Computed values

Experimentally, TiSe (Pnma) has a volume of 17.56 Å³/atom (diffraction).
Task: estimate the optB86b-vdW result for TiSe (titanium monoselenide) (Pnma, No. 62).
Answer: mean atomic volume 17.3 A^3/atom

Task: estimate the SOGGA11 result for AuV5 (Cmmm, No. 65).
Answer: density of states within about 0.2 eV of the Fermi energy 1.167 states/eV per atom

Q: What does DFT-LDA give for Nb3Ru (Fm-3m, No. 225) (remark: doubtful: differences from other cells or methods may come from unequal k-meshes, smearings or other settings)?
A: The frequency of the lowest Γ-point optical mode (negative values denote imaginary frequencies) is 201.0 cm^-1.

Q: What does r2SCAN meta-GGA give for ordered Sc0.6Al0.4N (R-3m, No. 166) (+2% biaxial strain in the (0001) plane)?
A: The frequency of the lowest Γ-point optical mode (negative values denote imaginary frequencies) is 119.0 cm^-1.

Task: estimate the WC result for Sc3BPb (Pm-3m).
Answer: calculated electronic band gap 0.00 eV

Q: What does GGA-PBEsol give for ordered SnGe1.5Si0.5N4 (R3m, No. 160) (-1.5% uniaxial strain along [0001])?
A: The mean atomic volume is 10.7 A^3/atom.

Task: estimate the mBEEF result for BeS2TeZn2 (P3m1, No. 156).
Answer: ΔE_f -0.70 eV/atom

Task: estimate the MS-B86bl result for AsRhS (P213, No. 198).
Answer: calculated direct band gap 1.735 eV

Q: What does PET-MAD-S 1.6 (machine-learned potential) give for ordered Mg0.5Zn0.5SnTe2 (C2/m, No. 12)?
A: The ΔE_f is -0.43 eV/atom.

Task: estimate the r2SCAN meta-GGA result for ordered Ba0.5Sr0.25Ca0.25Te (P2/m, No. 10) (remark: doubtful).
Answer: electron effective mass 0.38 m_0

Q: What does rVV10 give for GeSe2 (germanium diselenide) (R-3m, No. 166)?
A: The density of states within about 0.2 eV of the Fermi energy is 0.563 states/eV per atom and the average v_F is 4.306 10⁵ m/s.

Task: estimate the HISS result for Al2Ir3Mn3Ta3Tl (Imm2, No. 44) (-2.25% biaxial strain in the (001) plane).
Answer: mean atomic volume 14.2 A^3/atom